Computed values

Mn$_{2}$Co$_{2}$N (manganese cobalt nitride) in Cmmm, uniaxial strain ∥ [100]: +0.5% | GGA-PBE (remark: doubtful) | spin polarization P close to the Fermi level 27.83 %
Ni-Fe compound Ni$_{3}$Fe in R$\bar{3}$m, uniaxial strain ∥ [11$\bar{2}$0]: -2% | EAM (force field) | atomic volume 10.7 A^3/atom; vs observed: unstrained Ni3Fe (Pm-3m): volume 11.14 Å³/atom (diffraction)
Al-Pb compound Al$_{2}$Pb in P$\bar{3}$m1 | PET-MAD-S 1.6 (machine-learned potential) (remark: without LO-TO splitting) | maximum zone-center phonon frequency (no LO-TO splitting) 292 1/cm
ordered Ta$_{0.5}$Nb$_{0.5}$Mo in Pmmm, +3% shear, axes [010] and [001] | GGA-PBEsol | DOS near E$_{F}$ (about ±0.2 eV) 0.645 states/eV per atom | mean Fermi velocity ⟨v$_{F}$⟩ 6.848 10⁵ m/s | elastic strain energy 4.893 meV per atom | shearing stress (τ) 3.329 GPa
monoclinic NiWO$_{4}$, uniaxial strain ∥ [001]: -1.2% | r²SCAN | longest O bond length in the first coordination shell 2.120 Å | average Poisson strain 0.377 %
InAlPAs in Pmm2, +1.2% biaxial strain in the (001) plane | PBE0 | calculated VBM–CBM gap 2.22 eV
SnBi2Se2Te2, sheet | HSE | calculated minimum direct band gap 0.699 eV
calcite-type FeCO$_{3}$, (0001)-plane biaxial strain: -0.8% | GGA-PBEsol | unit-cell parameter a 4.637 Å | c-axis lattice parameter 15.04 Å | ρ$_{calc}$ 4.122 g cm⁻³ | average nearest-neighbor distance ⟨d$_{NN}$⟩ 1.454 Å | min. Fe–1NN distance 2.101 Å | longest Fe bond length in the first coordination shell 2.101 Å; vs observed: unstrained FeCO3 (siderite, R-3c): a = 4.692, c = 15.38 Å (single crystal, X-ray diffraction), density 3.89 g/cm³
Zr$_{2}$VRu$_{3}$Si$_{3}$ (zirconium vanadium ruthenium silicide) in Amm2, +2% biaxial strain parallel to (001), zero out-of-plane strain | GGA-PBEsol | DOS near E$_{F}$ (about ±0.2 eV) 0.648 states/eV per atom | spin polarization P close to the Fermi level 22.34 % | largest local magnetic moment (spin contribution) 0.949 μB | elastic strain energy 15.83 meV per atom | average in-plane normal stress (+ tensile, − compressive) 8.650 GPa
ordered PbI$_{0.25}$Br$_{1.75}$ in Cm | AM05 (remark: doubtful) | CBM effective mass 0.45 m_0
BaCuMnF$_{6}$ (barium copper manganese fluoride) in P$\bar{3}$1c | PBE+U | largest local magnetic moment (spin contribution) 4.630 μB
MgGeO3 in C2/m, +2% biaxial strain in the (001) plane | PBE0@PBE | calculated VBM–CBM gap 5.22 eV; vs observed: unstrained MgGeO3 (Pbca): optical gap 5.68 eV (polycrystal, 295 K, diffuse reflectance)
Ag1 Cr3 N1 in #115 | PET-OMat-S (machine-learned potential) (remark: doubtful) | ΔE$_{f}$ -0.01 eV/atom
Li$_{2}$BeSiO$_{4}$ in Pc, uniaxial strain ∥ [010]: +1.5% | GGA-PBEsol | calculated minimum direct band gap 6.160 eV
β-quartz GeO$_{2}$ | GGA-PBEsol | atomic volume 16.4 A^3/atom; vs observed: GeO2 (P42/mnm): volume 9.23 Å³/atom (diffraction)
TiWNiCu in P4mm | RPBE | atomic volume 14.1 A^3/atom
FeSi-type CoSi, -4.5% biaxial strain parallel to (001), zero out-of-plane strain | GGA-PBEsol | minimum optical phonon frequency ω$_{min}$ at the Γ point (imaginary modes negative) 228.1 1/cm
ordered Ta$_{0.25}$Nb$_{0.75}$N in R$\bar{3}$m | GGA-PBE | unit-cell parameter a 3.130 Å | c-axis lattice parameter 30.54 Å | ρ$_{calc}$ 9.915 g cm⁻³ | average nearest-neighbor distance ⟨d$_{NN}$⟩ 2.201 Å | min. N–1NN distance 2.189 Å | longest N bond length in the first coordination shell 2.236 Å
Co2NiRh2CuAl6 in Pmm2 | MACE-MPA-0 (machine-learned potential) | ΔE$_{f}$ -0.70 eV/atom
Hf$_{3}$Nb$_{2}$C$_{5}$ (hafnium niobium carbide) in R$\bar{3}$m | MACE-MPA-0 (machine-learned potential) | bulk modulus 295 GPa
Ta2O5 in Pmmn, -1% biaxial strain in the (100) plane | GGA-PBEsol | elastic strain energy 4.478 meV per atom | average in-plane normal stress (+ tensile, − compressive) -5.040 GPa
Cr$_{3}$FeSi$_{4}$ (chromium iron silicide) in R3 | GGA-PBE | ΔE$_{f}$ -0.34 eV/atom
Dy1 Fe6 Sn6 in #63 | GGA-PBE | unit-cell parameter a 8.974 Å | lattice constant b 18.72 Å | c-axis lattice parameter 5.420 Å
ordered W$_{0.5}$Mo$_{0.5}$Te$_{2}$ in P$\bar{6}$m2 | rVV10 | bulk modulus 40 GPa